First-principles data

When LaAsTe3 (space group P21/m) (-1.5% uniaxial strain along [100]) is calculated with GGA-PBE, the lattice constant a is 5.945 Å, the lattice constant b is 7.312 Å, the lattice constant c is 7.313 Å, the density is 6.403 g/cm³, the mean distance to the nearest neighbour is 2.765 Å and the shortest distance from As to its first shell of neighbours is 2.646 Å. When Cs4GaNbBr12 (space group R-3m) (on the lattice of Cs4InNbBr12) is calculated with GGA-PBE, the computed band gap is 0.41 eV. Experiment gives Al3Ni2 (δ, P-3m1) a formation enthalpy of -0.5858 eV/atom. We ran GGA-PBE on Al3Ni2 (space group P4/mmm) (remark: doubtful) and found that its formation energy is -0.51 eV/atom. When B1 HfC (+1.5% biaxial strain in the (110) plane) is calculated with AM05, the density of states within about 0.2 eV of the Fermi level is 0.146 states/eV per atom. We ran GGA-PBE on BaNCSCl (space group P21/m) (-1.5% uniaxial strain along [010]) and found that its energy relative to the unstrained cell is 0.478 meV/atom and its uniaxial stress, positive in tension is -0.400 GPa. When YAlN2 (space group C2) is calculated with PET-OMat-S (machine-learned potential), the formation energy is -1.36 eV/atom. When FePt (space group R-3m) (no spin) is calculated with r²SCAN, the density of states within about 0.4 eV of the Fermi level is 1.732 states/eV per atom. We ran rev-vdW-DF2 on MoSeTe (space group P-6m2) (-1.2% biaxial strain in the (0001) plane) and found that its computed smallest direct gap is 0.725 eV. Measurements on CrSiTe3 (R-3) find an ordered moment of 2.86 μB (layered rhombohedral, single crystal, for Cr, 2 K, dc magnetization). When CrSiTe3 (space group R-3) is calculated with rev-vdW-DF2, the hole mass (harmonic mean over directions) is 0.363 m_e and the largest spin moment on one atom is 3.020 μB. We ran GGA-PBE on RbKDy2S4 (space group C2/m) (-3% biaxial strain in the (001) plane, other dimensions held) and found that its net magnetic moment is 1.25 μB/atom. When B2 HfCo is calculated with GGA-PBE (remark: not the ground state), the elastic constant C12 is 120.0 GPa, the elastic constant C44 is 65.52 GPa, the Poisson's ratio (Hill average) is 0.324, the longitudinal speed of sound in a polycrystal is 4.474 km/s, the transverse speed of sound in a polycrystal is 2.284 km/s and the elastic Debye temperature is 303.4 K. When Sn3STe2 (space group P-3m1) (+2% uniaxial strain along [0001]) is calculated with SevenNet-0 (machine-learned potential), the energy relative to the unstrained cell is 1.117 meV/atom and the uniaxial stress, positive in tension is 0.627 GPa. We ran GGA-PBE on MgCd3O4 (space group P3m1) (remark: doubtful: it includes the strain energy of another functional's geometry) and found that its formation energy is -1.28 eV/atom. We ran GGA-PBEsol on CoNi3Ge2Si2 (space group P4mm) (-0.8% uniaxial strain along [001]) and found that its mean transverse strain is 0.260 %. We ran PET-OMat-S (machine-learned potential) on AlB3P4 (space group P-43m) and found that its volume is 14.0 Å³/atom. We ran r²SCAN on Pb3Ti2SnO9 (space group Cm) and found that its hole mass (harmonic mean over directions) is 0.666 m_e. We ran PET-OMAD-S (machine-learned potential) on Hf3WTi2N6 (space group C2/m) and found that its volume is 10.5 Å³/atom. When Hf2GeSiO8 (space group I-4m2) is calculated with GGA-PBEsol, the volume is 11.3 Å³/atom. When NaLiTa2O6 (space group R3) is calculated with GGA-PBE (remark: without LO-TO splitting), the highest zone-center phonon frequency is 905 cm-1. When InGaPAs (space group P3m1) (+1.2% biaxial strain in the (0001) plane) is calculated with GGA-PBEsol, the volume is 24.5 Å³/atom. We ran LDA on ZrS3 (space group P21/m) (+1% biaxial strain in the (001) plane) and found that its volume is 19.8 Å³/atom. We ran GGA-PBE on In2GaAs3 (space group I-4m2) (-0.8% biaxial strain in the (001) plane) (remark: without LO-TO splitting) and found that its highest zone-center phonon frequency is 238 cm-1. As measured, NiGa (Pm-3m) has a formation enthalpy of -91 kJ/mol (B2). We ran GGA-PBE on B2 NiGa and found that its formation energy is -0.36 eV/atom. We ran GGA-PBE on LuCr6Ge6 (space group P6/mmm) and found that its formation energy is -0.19 eV/atom. As measured, unstrained Li3PO4 (γ, Pnma) has a band gap of 8.0 eV (single crystal). When β-Li3PO4 (space group Pmn21) (+2.4% uniaxial strain along [001], other dimensions held) is calculated with HSE06@PBE, the computed band gap is 7.55 eV. When Cd4Hg4S7Se (space group Pm) (+0.5% biaxial strain in the (001) plane) is calculated with GGA-PBEsol, the lattice constant a is 6.829 Å, the lattice constant b is 4.191 Å, the lattice constant c is 14.35 Å, the density is 6.291 g/cm³, the mean distance to the nearest neighbour is 2.543 Å and the shortest distance from Hg to its first shell of neighbours is 2.537 Å. We ran PET-OMat-S+D3(BJ) (machine-learned potential) on CaMg2PBi (space group P3m1) (remark: without LO-TO splitting) and found that its highest zone-center phonon frequency is 308 cm-1. We ran PET-OMat-S (machine-learned potential) on SnSi5Ge6 (space group P3m1) and found that its bulk modulus is 65 GPa. When GaNbC2 (space group P63mc) is calculated with PET-OMat-S+D3(BJ) (machine-learned potential), the lowest optical phonon at the zone centre (negative if imaginary) is 67.34 cm⁻¹. When Ga2TeSe (space group R3m) is calculated with PBE+D3(BJ) (remark: doubtful), the density is 5.296 g/cm³. When In3GaSb4 (space group Cm) (-1.5% biaxial strain in the (001) plane) is calculated with MACE-MPA-0 (machine-learned potential), the volume is 33.9 Å³/atom. When In5Al2P2As5 (space group R3m) (-1% uniaxial strain along [0001]) is calculated with GGA-PBEsol (remark: doubtful: the gap is so narrow that the bands may be inverted), the hole mass (harmonic mean over directions) is 0.079 m_e.